When Ce1 Cu1 Ir1 [Imma, #74] is calculated with r2SCAN, the net moment is 0.28 μB/atom.
When Ni5InAl2 [Cmmm] is calculated with r2SCAN, the net moment is 0.00 μB/atom.
We ran r2SCAN on Ni3Te2 [P21/m] and found that its net moment is 0.00 μB/atom.
When Ag2 Hg1 S3 Se1 Si1 [Pc, #7] is calculated with r2SCAN, the net moment is 0.00 μB/atom.
When monoclinic CuMnO2 is calculated with r²SCANh, the net moment is 0.00 μB/atom.
We ran r2SCAN on AuHf23N12 [Pmm2] and found that its net moment is 0.00 μB/atom.
When BaH2 [Pnma] is calculated with r2SCAN, the net moment is 0.00 μB/atom.
We ran r²SCAN+rVV10 on Au4 Sn1 [C2/m, #12] and found that its net moment is 0.00 μB/atom.
We ran r2SCAN on Cu1 Li2 O2 [Immm, #71] and found that its net moment is 0.00 μB/atom. Experimentally, it has a saturation moment per atom of 0.198 μB (single crystal, in a saturating field, 1.45 K, pulsed-field magnetization to 60 T).
We ran HSEsol on Ag32 O1 Se31 Zr8 [Cm, #8] and found that its net moment is 0.00 μB/atom.
When Hf1 Mn1 Ni6 [P63/mmc, #194] is calculated with r2SCAN, the net moment is 0.67 μB/atom.
We ran r2SCAN on Ce1 Fe9 Si4 [I4/mcm, #140] and found that its net moment is 1.44 μB/atom. Experiment gives Ce1 Fe9 Si4 (I4/mcm) a saturation moment per atom of 0.4071 μB (tetragonal, ordered NaZn13-derived, 10 K, SQUID magnetometry at 7 T).